First-principles data

Ge2N2O (space group Cmc21), -0.5% uniaxial strain along [001]; PBE0@PBE; calculated min. direct gap 5.229 eV
monoclinic Ge3 Se4 Sn1 (space group Pm, #6), +1.5% biaxial strain in the (001) plane, other dimensions held; HSE06@PBE (remark: doubtful: the step to a band edge, which was taken from another method's bands, may not hold here); calculated min. direct gap 1.221 eV
Cs2ClBr (space group P4/mmm); LDA; calculated min. direct gap 4.781 eV
tetragonal O6 Sr2 Ti1 Zr1 (space group P4/mmm, #123); LDA (VWN); calculated min. direct gap 2.021 eV
orthorhombic tin monosulfide (SnS) (space group Pnma, #62), +1% uniaxial strain along [001]; HSE06@PBE; calculated min. direct gap 1.243 eV; vs measured: unstrained SnS (orthorhombic, Pnma): smallest direct gap 1.3 eV (approximate)
MgBe2As2 (space group P-3m1); LDA; calculated min. direct gap 2.493 eV
monoclinic Be3 O3 Se1 Zn1 (space group Pm, #6), +1.5% uniaxial strain along [100]; HSE06@PBE; calculated min. direct gap 1.202 eV
trigonal S2 Se4 Sn2 Ti1 (space group P3m1, #156), +1% uniaxial strain along [11-20]; HSEsol (remark: doubtful: the step to a band edge, which was taken from another method's bands, may not hold here); calculated min. direct gap 0.819 eV
monoclinic Ga1 In1 N4 Sc2 (space group Pm, #6); r2SCAN; calculated min. direct gap 2.020 eV
half-Heusler ScPtSb; HSE06; calculated min. direct gap 1.137 eV
cubic gallium nitride; HSE06; calculated min. direct gap 2.792 eV; vs measured: band gap 3.3 eV (cubic)
rhombohedral As3 Ga4 In1 P2 (space group R3m, #160); revPBE+D3(BJ); calculated min. direct gap 0.652 eV
hexagonal Al1 B1 N2 (space group P-6m2, #187), at 2 GPa; PBE+D3(BJ); calculated min. direct gap 2.191 eV
orthorhombic Mg1 O2 Zn1 (space group Pmc21, #26), +1.6% uniaxial strain along [100], other dimensions held; HSE06@PBE; calculated min. direct gap 3.780 eV; vs measured: Mg1 O2 Zn1 (alloy, P63mc): band gap 4.5 eV (film)
monoclinic Al3 As6 Ga2 In1 (space group Pm, #6), +4.5% shear strain between [010] and [001]; GLLB-SC; calculated min. direct gap 1.358 eV
monoclinic Ge1 In2 Na2 S6 (space group Cc, #9); HSE06@PBE; calculated min. direct gap 3.363 eV; vs measured: band gap 3.17 eV (powder, 298 K, UV-vis diffuse reflectance)
AlLuO3 (space group P3m1); LDA; calculated min. direct gap 2.336 eV
orthorhombic Ba1 O6 Pb1 Zr2 (space group Pmm2, #25); PBEsol; calculated min. direct gap 3.550 eV
rhombohedral Ga2 In1 O6 Sc1 (space group R3, #146), +1.6% biaxial strain in the (0001) plane; HSE06; calculated min. direct gap 4.057 eV
monoclinic Ge5 N8 Si1 (space group Pm, #6), +1.5% biaxial strain in the (001) plane; HSE06@PBE; calculated min. direct gap 3.947 eV
2H-aluminum nitride, -2.4% biaxial strain in the (10-10) plane; HSEsol; calculated min. direct gap 5.500 eV; vs measured: unstrained AlN (P63mc): band gap 6.02 eV
α-quartz SiO2 (space group P3121), +1.5% biaxial strain in the (0001) plane; PBE+D3(BJ); calculated min. direct gap 7.021 eV; vs measured: unstrained SiO2 (P42/mnm): optical gap 8.75 eV (single crystal, 290 K, optical absorption threshold)
monoclinic Nb1 O5 Ta1 (space group P21/m, #11), -1.2% uniaxial strain along [010]; HSE06@PBE; calculated min. direct gap 4.723 eV
trigonal Al1 B1 Ga2 N4 (space group P3m1, #156), at 8 GPa; PBE; calculated min. direct gap 3.332 eV